First-principles data

* KBiW2O8 (potassium bismuth double tungstate) [C2/c]: r²SCAN+SOC r2SCAN gap with the coupling 2.84 eV
* Al2GeTe [I-42d]: r²SCAN+SOC r2SCAN gap with the coupling 1.20 eV
* Zn3LaAs3 [Pnma]: r²SCAN+SOC r2SCAN gap with the coupling 0.30 eV
* C28H40NiO2P2 [P-1]: r²SCAN+SOC r2SCAN gap with the coupling 2.32 eV
* Ag3PS4 (silver orthothiophosphate) [Pmn2_1]: r²SCAN+SOC r2SCAN gap with the coupling 1.52 eV; vs lab value: band gap = 2.43 eV (powder, diffuse reflectance)
* Cs2TlSbCl6 [Fm-3m]: r²SCAN+SOC r2SCAN gap with the coupling 0.92 eV
* V3Ca7N9 [P2_1/m]: r²SCAN+SOC r2SCAN gap with the coupling 0.40 eV
* TiRaTeO6 [P-31c]: r²SCAN+SOC r2SCAN gap with the coupling 2.82 eV
* InBiSeS2 [P2_1/m]: r²SCAN+SOC r2SCAN gap with the coupling 1.44 eV
* ordered Hg0.75Zn0.25Cl2 [R-3m]: r²SCAN+SOC r2SCAN gap with the coupling 2.55 eV
* ScMgON [P4/mmm]: r²SCAN+SOC r2SCAN gap with the coupling 1.25 eV
* K2GeTe3O12 [R-3m]: r²SCAN+SOC r2SCAN gap with the coupling 1.65 eV
* SnCaRa [Pnma]: r²SCAN+SOC r2SCAN gap with the coupling 0.49 eV
* Zr2Ni2GaSb [I-42d]: r²SCAN+SOC r2SCAN gap with the coupling 0.71 eV
* BaW2TeO9 [P21]: r²SCAN+SOC r2SCAN gap with the coupling 3.60 eV
* PbSrSiS4 [P2_1/m]: r²SCAN+SOC r2SCAN gap with the coupling 2.53 eV
* CdH2SBr2 [Cmc2_1]: r²SCAN+SOC r2SCAN gap with the coupling 3.30 eV
* Lu2Ti2O7 [P21]: r²SCAN+SOC r2SCAN gap with the coupling 3.38 eV
* CuAg4Cl5 [R3m]: r²SCAN+SOC r2SCAN gap with the coupling 0.46 eV
* Ti4CaO9 [P4/n]: r²SCAN+SOC r2SCAN gap with the coupling 3.02 eV
* HfAgRbF6 [P-31c]: r²SCAN+SOC r2SCAN gap with the coupling 3.75 eV
* KF·4H2O [P21/c]: r²SCAN+SOC r2SCAN gap with the coupling 5.94 eV
* ScCuCaSeS2 [Cmcm]: r²SCAN+SOC r2SCAN gap with the coupling 1.00 eV
* TaMgLaCaO6 [Pc]: r²SCAN+SOC r2SCAN gap with the coupling 4.67 eV
* C32H36AsClNO4Rh [P1]: r²SCAN+SOC r2SCAN gap with the coupling 2.91 eV
* SnMgK2Te4 [I-42m]: r²SCAN+SOC r2SCAN gap with the coupling 1.12 eV
* TiHgK2S4 [I-4]: r²SCAN+SOC r2SCAN gap with the coupling 1.33 eV
* C38H30S2 [P-1]: r²SCAN+SOC r2SCAN gap with the coupling 1.11 eV
* Cu7P12S9Br7 [P6_3mc]: r²SCAN+SOC r2SCAN gap with the coupling 1.57 eV
* M'-type yttrium orthotantalate: r²SCAN+SOC r2SCAN gap with the coupling 4.56 eV; vs lab value: optical gap = 5.1 eV (at an unstated temperature, from absorption and luminescence, on a powder)
* C26H30O10 [P-1]: r²SCAN+SOC r2SCAN gap with the coupling 2.40 eV
* BaSrCN2Cl2 [Cm]: r²SCAN+SOC r2SCAN gap with the coupling 4.53 eV